First-principles data

DFT-LDA predicts that MoRu (P-6m2) (-0.8% biaxial strain in the (0001) plane) has a cell volume per atom of 14.0 Å3/atom.
GW (G₀W₀@LDA) gives cubic perovskite CsMgF3 a calculated band-gap energy of 10.64 eV.
GGA-PBEsol predicts that ordered Sn0.2Si0.3Ge0.5 (I-4m2) (-1.5% biaxial strain in the (100) plane) has a strain energy of 4.628 meV per atom and a ⟨σ∥⟩ (tension positive) of -2.051 GPa.
optB88-vdW gives a 2D sheet of GeBi2Se2Te2 (+1% uniaxial strain in its plane, at right angles to a shortest lattice vector) (remark: doubtful) a work function Φ of 4.69 eV.
Measurements on unstrained SiO2 (Cc) find a volume of 14.65 Å³/atom (diffraction). non-SCC DFTB (tight binding) gives SiO2 (Cc) (+2% uniaxial strain along [010]) a cell volume per atom of 14.5 Å3/atom.
r²SCAN gives Ca2TiSnO6 (Pmm2) (remark: doubtful) a hole conductivity effective mass (directional harmonic mean) of 1.488 m_e.
PET-MAD-S 1.6 (machine-learned potential) predicts that a 2D sheet of GeC (-0.8% uniaxial strain along a shortest lattice vector) (remark: without LO-TO splitting) has a highest phonon wavenumber at q = 0 (without LO–TO splitting) of 859 cm-1.
GGA-PBE gives Na6LiCuS4 (C2/m) a lowest zone-centre optic mode frequency (negative when imaginary) of 30.60 cm-1.
GGA-PBEsol predicts that Mn3NiN (Pm-3m) (+1.5% uniaxial strain along [001]) has a magnetization M of 1.46 μB per atom.
PET-OMat-S (machine-learned potential) gives Pb2ZnSTe2 (P3m1) (remark: without LO-TO splitting) a highest phonon wavenumber at q = 0 (without LO–TO splitting) of 217 cm-1.
GGA-PBE predicts that CaCO3 (Pnma) (+1.6% biaxial strain in the (001) plane) has a strain energy of 1.550 meV per atom and a ⟨σ∥⟩ (tension positive) of 1.308 GPa.
r²SCAN gives Zr3Al3C5 (P63/mmc) (-1.5% biaxial strain in the (10-10) plane) a density of electronic states g(E) within roughly 0.4 eV on either side of the Fermi level of 0.085 states/eV per atom, a strain energy of 8.136 meV per atom and a ⟨σ∥⟩ (tension positive) of -7.212 GPa.
When Cu (Fm-3m) is measured, the bulk modulus is 137.8 GPa. rev-vdW-DF2 predicts that Cu (Fm-3m) has a B0 of 149 GPa.
As measured, ZnS (phase not stated) has a formation enthalpy of -1.07 eV/atom (298 K). MACE-MPA-0 (machine-learned potential) gives 6H-ZnS (P63mc) (started as P63mc (form 1)) a ΔEf of -0.82 eV atom⁻¹.
SCAN predicts that ScNbO4 (P-4m2) (remark: doubtful) has a me* of 0.68 m_e.
SevenNet-l3i5 (machine-learned potential) gives Ba2SrSn3O9 (P4/mmm) a ΔEf of -2.18 eV atom⁻¹.
GGA-PBE predicts that Bi2ZrWO8 (C2) (remark: doubtful: it includes the strain energy of another functional's geometry) has a ΔEf of -2.00 eV atom⁻¹.
GGA-PBEsol predicts that VAlS3 (R32) (remark: doubtful) has a largest atomic spin magnetic moment of 1.613 μB.
GGA-PBE gives ordered Sn0.375Si0.125Ge0.5 (P-43m) (-0.8% biaxial strain in the (001) plane) a crystallographic density Dx of 5.103 g/cm^3, an avg. NN distance rNN of 2.547 Å, a minimum first-shell distance around Si of 2.480 Å, a distance from Si to its farthest first-shell neighbor of 2.480 Å and a lattice strain perpendicular to the (001) planes of 0.671 %.
GGA-PBEsol predicts that ordered Sc0.25Ga0.25Al0.5N (P3m1) (-0.5% biaxial strain in the (0001) plane) has a me* of 0.98 m_e.
r²SCAN predicts that ordered W0.25Mo0.75N (P63mc) (at 5 GPa) has a cell parameter a of 5.696 Å, a c-axis length of 5.650 Å, a crystallographic density Dx of 11.04 g/cm^3, an avg. NN distance rNN of 2.135 Å, a minimum first-shell distance around Mo of 2.160 Å and a distance from Mo to its farthest first-shell neighbor of 2.203 Å.
PET-OMat-S+D3(BJ) (machine-learned potential) predicts that ordered InTe0.25Se0.375S0.375 (P3m1) has a B0 of 29 GPa.
r²SCAN predicts that ScTaO4 (Cmmm) has a hole conductivity effective mass (directional harmonic mean) of 2.076 m_e.
r²SCAN predicts that GeSb2S4 (R-3m) (+1% biaxial strain in the (0001) plane, other dimensions held) has a density of electronic states g(E) within roughly 0.2 eV on either side of the Fermi level of 0.373 states/eV per atom.